We ran PBEsol on rhombohedral LaPdCuZn (space group R3m) (biaxial ε_∥ = -1.5%, (0001) plane) and found that its calculated bandgap is 0.00 eV. When tetragonal Fe2PtAl3 (space group P4/mmm) (+2% strain along the [100] axis, no transverse cell relaxation) is calculated with HSE06, the calculated bandgap is 0.00 eV. We ran WC on NaSbTe2 (space group R3m) and found that its calculated bandgap is 0.43 eV. Experiment gives NaSbTe2 (alloy, Fm-3m) a band gap of 0.47 eV. When orthorhombic Ba4GaTaO8 (space group Cmmm) is calculated with LDA, the calculated bandgap is 3.25 eV. We ran N12-SX on cubic double perovskite Ba2BiTaO6 (external pressure of 10 GPa) and found that its calculated bandgap is 3.68 eV. Measurements on Ba2BiTaO6 (R-3) find a band gap of 3.2 eV (film, 40 nm, optical absorption). We ran PBEsol+SOC on tetragonal Pt6GaGe (space group I-42m) (biaxial ε_∥ = +1.6%, (001) plane) and found that its calculated bandgap is 0.00 eV. We ran v2-sregTM on trigonal HfTi2Se6 (space group P-31m) (P-31m ordered phase, 67% dissimilar pairs) and found that its calculated bandgap is 0.00 eV. We ran HSE06 on trigonal Ni5AgIn9 (space group P31m) (biaxial ε_∥ = -1%, (0001) plane) and found that its calculated bandgap is 0.00 eV. When trigonal RbCaSbBr6 (space group P312) is calculated with evGW0@r2SCAN, the calculated bandgap is 5.20 eV. We ran PBEsol+DMFT on corundum-type vanadium sesquioxide (under biaxial strain of +1% in the (11-20) plane, other dimensions fixed) and found that its calculated bandgap is 0.00 eV. Experiment gives unstrained V2O3 (C2/c) a band gap of 0.6 eV (at an unstated temperature). We ran M06 on monoclinic ordered AgInS1.5Te0.5 (space group C2) and found that its calculated bandgap is 1.73 eV. We ran HSEsol on rhombohedral Pd3Ni3Ag2AuSn6 (space group R3) (under biaxial strain of +2% in the (10-10) plane, other dimensions fixed) and found that its calculated bandgap is 0.00 eV. We ran HSE03 on monoclinic UCu2P2O10 (space group C2/m) (biaxial ε_∥ = +3%, (010) plane) and found that its calculated bandgap is 3.47 eV. When triclinic Ag2CdSnS2Se2 (space group P1) is calculated with HSE06, the calculated bandgap is 0.59 eV. When 1T-vanadium disulfide (external pressure of 1.5 GPa) is calculated with rev-vdW-DF2, the calculated bandgap is 0.00 eV. We ran GW (G0W0 from r2SCAN) on monoclinic Na4GaBr5 (space group C2/m) and found that its calculated bandgap is 5.31 eV. When orthorhombic aluminum tetraoxycarbide (Al4CO4) (space group Cmc2_1) (+1.5% strain along the [001] axis, no transverse cell relaxation) is calculated with HSE06@PBE, the calculated bandgap is 5.03 eV. We ran LAK on tetragonal BaAuCdGe2 (space group I-4m2) and found that its calculated bandgap is 0.00 eV. We ran HISS on tetragonal NdCu2BiO2Se2 (space group P4mm) (remark: doubtful: the run may have ended in a false, metastable or unconverged electronic or spin state) and found that its calculated bandgap is 0.00 eV. We ran LC-ωPBE on rhombohedral Sn3PtS7Te (space group R3m) (+2% [0001] uniaxial strain) and found that its calculated bandgap is 5.59 eV. We ran HSEsol on monoclinic ScAg5 (space group C2/m) (biaxial ε_∥ = -1%, (010) plane) and found that its calculated bandgap is 0.00 eV. When tetragonal iron antimonate (FeSbO4) (space group I4_1md) is calculated with HSE06, the calculated bandgap is 2.86 eV. We ran revPBE0 on cubic Sc5AgS8 (space group F-43m) (biaxial ε_∥ = +1%, (111) plane) and found that its calculated bandgap is 3.18 eV. We ran evGW0@r2SCAN on orthorhombic Ca3CdO4 (space group Pmmm) and found that its calculated bandgap is 4.04 eV.